Calculated properties

Q: What does EV93 give for Pb2HgZnS4 (space group R3m)?
A: The calculated Eg^dir is 1.613 eV.

Task: estimate the r2SCAN0 result for Ge₂SSe₃ (space group Cm, #8).
Answer: calculated Eg^dir 3.140 eV

Task: estimate the HSE06 result for MgPb2Zn3Te6 (space group Pmm2).
Answer: calculated Eg^dir 1.446 eV

Task: estimate the HSE06 result for Ba₂WO₅ (space group Pnma, #62) (+1.5% shear strain between [001] and [100]).
Answer: calculated Eg^dir 4.352 eV, energy relative to the unstrained structure 0.517 meV/atom and shear stress σs 0.730 GPa
Experiment gives unstrained Ba2WO5 (Pnma) a band gap of 3.9 eV (powder, UV-vis diffuse reflectance).